Computed values

Calculations on Pb4Hf3TeO13 (R3m) with r²SCAN yield an electronic contribution to the dielectric constant from r2SCAN of 5.17.
Calculations on wurtzite-stannite copper zinc silicon selenide with r²SCAN yield an electronic contribution to the dielectric constant from r2SCAN of 8.01.
Calculations on orthorhombic Mg3ZnS4 (Pmn21) with r²SCAN yield an electronic contribution to the dielectric constant from r2SCAN of 4.10.
Calculations on monoclinic Ga2Si2O7 (P21/c) with r²SCAN yield an electronic contribution to the dielectric constant from r2SCAN of 3.03.
With r²SCAN, we obtain for orthorhombic Cs2AgNbSe4 (Fddd) an electronic contribution to the dielectric constant from r2SCAN of 4.17.
Calculations on rhombohedral LuInO3 (R-3) with r²SCAN yield an electronic contribution to the dielectric constant from r2SCAN of 4.13.
With r²SCAN, we obtain for rhombohedral ScInTe3 (R3m) an electronic contribution to the dielectric constant from r2SCAN of 9.15.
Calculations on CuAl5Se8 (F-43m) with r²SCAN yield an electronic contribution to the dielectric constant from r2SCAN of 7.39.
With r²SCAN, we obtain for cotunnite-type titania (Pnma) an electronic contribution to the dielectric constant from r2SCAN of 8.66. Experiment gives TiO2 (P42/mnm) an electronic permittivity of 6.34 (average over crystal directions).
With r²SCAN, we obtain for orthorhombic germanium(II) oxide (P212121) an electronic contribution to the dielectric constant from r2SCAN of 6.38.
Calculations on triclinic In2O(PO4) (P-1) with r²SCAN yield an electronic contribution to the dielectric constant from r2SCAN of 3.96.
Calculations on cubic Ca3Bi2Ge3O12 (Ia-3d) with r²SCAN yield an electronic contribution to the dielectric constant from r2SCAN of 4.10.
With r²SCAN, we obtain for AgAlTeS (Cc) an electronic contribution to the dielectric constant from r2SCAN of 6.54.
With r²SCAN, we obtain for orthorhombic HfSnO4 (Cmmm) an electronic contribution to the dielectric constant from r2SCAN of 4.17.
With r²SCAN, we obtain for rhombohedral ScGa(BO3)2 (R-3) an electronic contribution to the dielectric constant from r2SCAN of 3.57.
With r²SCAN, we obtain for monoclinic CaZn2Se3 (Cc) an electronic contribution to the dielectric constant from r2SCAN of 5.42.
With r²SCAN, we obtain for Sr2CuZn2P3 (P63/mmc) an electronic contribution to the dielectric constant from r2SCAN of 9.94.
With r²SCAN, we obtain for chalcopyrite Ga2SbAs an electronic contribution to the dielectric constant from r2SCAN of 13.23.
Calculations on orthorhombic AIS with r²SCAN yield an electronic contribution to the dielectric constant from r2SCAN of 6.45.
With r²SCAN, we obtain for Tl2WO4 (C2) an electronic contribution to the dielectric constant from r2SCAN of 4.27.
With r²SCAN, we obtain for orthorhombic LiNbN2 (Pnma) an electronic contribution to the dielectric constant from r2SCAN of 8.25.
With r²SCAN, we obtain for Y2O2Se (P-3m1) an electronic contribution to the dielectric constant from r2SCAN of 5.08.
Calculations on MgSnAsP (I212121) with r²SCAN yield an electronic contribution to the dielectric constant from r2SCAN of 8.83.
Calculations on orthorhombic La3BiO7 (Cmcm) with r²SCAN yield an electronic contribution to the dielectric constant from r2SCAN of 4.59.